Simulation summary

rhombohedral YbUO4 [R-3m] was studied in r2SCAN+rVV10, where its V/N equals 12.4 Å³ per atom.
Within r²SCAN, cubic Er2Pt [Fm-3m] is found to have a V/N of 25.8 Å³ per atom. In experiments on Er2Pt (Pnma), the volume is 23.92 Å³/atom (diffraction).
orthorhombic ScCu4Al6Si2 [Immm] was studied in r²SCAN, where its V/N equals 14.4 Å³ per atom.
Within r²SCAN, monoclinic Ba5Pd2H3 [C2/m] is found to have a V/N of 29.5 Å³ per atom.
hexagonal LaYCu4 [P6/mmm] was studied in r²SCAN, where its V/N equals 19.4 Å³ per atom.
Within r²SCAN, tetragonal Sc2BC2 [I4/mmm] is found to have a V/N of 11.8 Å³ per atom.
rhombohedral Na2ZrCl6 [R-3] was studied in r2SCAN+rVV10, where its V/N equals 25.4 Å³ per atom.
trigonal KCu3S2 [P-3m1] was studied in r²SCAN, where its V/N equals 23.3 Å³ per atom. In experiments on KCu3S2 (C2/m), the volume is 18.23 Å³/atom (diffraction).
hexagonal NaH [P63/mmc] was studied in r²SCAN, where its V/N equals 14.0 Å³ per atom. In experiments on NaH (Fm-3m), the volume is 14.53 Å³/atom (diffraction).
anti-CdI2-type Ta2C was studied in r²SCAN, where its V/N equals 13.8 Å³ per atom. As measured, it has a volume of 13.77 Å³/atom (293 K, diffraction).
ScNiGa4 [Cmcm] was studied in r²SCAN, where its V/N equals 15.8 Å³ per atom.
Within r²SCAN, tetragonal AcPdGaSi2 [I4mm] is found to have a V/N of 20.0 Å³ per atom.
Within DFT-LDA, tetragonal CdP2O6 [I-4] is found to have a V/N of 13.7 Å³ per atom. In experiments on CdP2O6 (C2/c), the volume is 13.41 Å³/atom (296 K, diffraction).
Within r²SCAN, La2ZrSe5 [Pnma] is found to have a V/N of 25.3 Å³ per atom.
trigonal LiYZrTe4 [P3m1] was studied in r2SCAN+D4, where its V/N equals 29.6 Å³ per atom.
hexagonal Zr3Si5 [P-62m] was studied in r²SCAN, where its V/N equals 16.7 Å³ per atom.
Within r²SCAN, Rh2GaSn2 [P-3m1] is found to have a V/N of 18.1 Å³ per atom.
KBi2CuS4 [P21/m] was studied in r²SCAN, where its V/N equals 25.4 Å³ per atom. Experimentally, KBi2CuS4 (Cmc21) has a volume of 24.71 Å³/atom (diffraction).
tetragonal NbGeSb [P4/nmm] (NSP calculation) was studied in r2SCAN+rVV10, where its V/N equals 18.9 Å³ per atom.
Within r²SCAN, rhombohedral CsPt2Ag [R-3m] is found to have a V/N of 29.2 Å³ per atom.
Within r²SCAN, orthorhombic InOF [Fddd] is found to have a V/N of 13.2 Å³ per atom. When it is measured, the volume is 12.48 Å³/atom (diffraction).
Within GGA-PBE, rhombohedral Cs2Rh3Pb5 [R-3m] is found to have a V/N of 40.1 Å³ per atom.
Within r2SCAN+rVV10, TlCdAsS3 [Pmn21] is found to have a V/N of 27.0 Å³ per atom.
Within r2SCAN+rVV10, Ti2CO2 [P-3m1] is found to have a V/N of 10.8 Å³ per atom.